First-principles data

According to DFT-LDA, Lu$_3$InGaN$_5$ [Imm2] has a calculated VBM–CBM gap of 1.16 eV.

At the r2SCAN meta-GGA level, Nb$_2$RuCu [Cmmm] shows a calculated VBM–CBM gap of 0.00 eV.

According to HSE06 hybrid DFT, Heusler HfCo$_2$Sn [Fm$\bar{3}$m] has a calculated VBM–CBM gap of 0.00 eV.

At the HSE06+D3(BJ) level, N [C2/c] (at 4 GPa) shows a calculated VBM–CBM gap of 8.83 eV. Experiment gives N2 (Pa-3) an optical gap of 8.5 eV (film, 6 K, VUV absorption).

According to DFT-LDA, SnPb$_2$SSe$_2$ [P$\bar{3}$m1] has a calculated VBM–CBM gap of 0.00 eV.

According to MS2, LaPtGe3 [I4mm] has a calculated VBM–CBM gap of 0.00 eV.

According to DFT-LDA, Sr2SnO2SeS [Cm] (-0.5% biaxial strain in the (100) plane) has a calculated VBM–CBM gap of 1.87 eV.

According to SCAN+rVV10, BClBrI [P21/m] has a calculated VBM–CBM gap of 3.54 eV.

At the HSE06 hybrid DFT level, ordered Mg$_{0.6}$Zn$_{0.4}$Se [I$\bar{4}$m2] shows a calculated VBM–CBM gap of 2.95 eV.

At the M06-2X level, disodium diselenide [R3m] shows a calculated VBM–CBM gap of 3.70 eV.

According to DD-RSH-CAM, KNbO3 [Amm2] (-2.4% biaxial strain in the (001) plane) has a calculated VBM–CBM gap of 4.54 eV.

According to DD-PBE0, AlBN$_2$ [R3m] (biaxial ε$_∥$ = +2%, (0001) plane) has a calculated VBM–CBM gap of 4.85 eV.

At the HISS level, K$_2$ScTlI$_6$ [R3] shows a calculated VBM–CBM gap of 3.64 eV.

At the r2SCAN+D3(BJ) level, ordered Ga$_{0.25}$Al$_{0.75}$N [Cm] (-1.5% equibiaxial strain in (001), other strain components zero) shows a calculated VBM–CBM gap of 4.36 eV. In the lab, Ga0.25Al0.75N (alloy, P63mc) shows a band gap of 5.2 eV (film, doped, 295 K, photoluminescence).

According to optB88-vdW, thallous iodide [P2$_1$/m] has a calculated VBM–CBM gap of 2.06 eV. In experiments on TlI (Cmcm), the band gap is 2.8 eV.

According to optB86b-vdW, B2NP [P-4m2] (at 2 GPa) has a calculated VBM–CBM gap of 0.53 eV.